formula; symmetry; system; method; result; lab value
ScCoFeGe2; I-4m2, tetragonal; Ni atom occupying a Fe lattice site (Ni_Fe), 1 in every 5 substituted; r²SCAN+rVV10; density of states N(E) averaged over approximately E_F ± 0.4 eV 0.599 states/eV per atom; -
Rb2KRhF6(110); Fm-3m, cubic; 9.4 Å thick film; DFT-PBEsol; surface energy γ 0.35 J m-2; -
Pd4AuSn(110); C2/m, monoclinic; 14.2 Å thick film; r²SCAN+D3(BJ)-ATM; density of states N(E) averaged over approximately E_F ± 0.2 eV 0.417 states/eV per atom; -
CdSbO2Cl(110); P2_1/m, monoclinic; 13.2 Å thick film; DFT (LDA); electron affinity χ 4.27 eV; -
Pb2SeTe(100); P4/nmm, tetragonal; 8.9 Å thick film; HSE12; ionization potential (IP) 5.00 eV; -
Y2CoZn; Fm-3m; (110) surface, 7.2 Å film; hybrid DFT (HSE06); work function φ 3.27 eV; -
wurtzite CdTe; P6_3mc, hexagonal; Na atom occupying a Cd lattice site (Na_Cd), 1 in every 18 substituted; hybrid DFT (HSE06); "theoretical width of the largest electronic gap close to E_F 1.599 eV; theoretical energy gap between occupied and unoccupied states 0.000 eV"; CdTe (P63mc): band gap = 1.47 eV (film, UV-Vis absorption)
Li5Sc3; Cmmm; -; HSE12s; bulk elastic modulus 29 GPa; -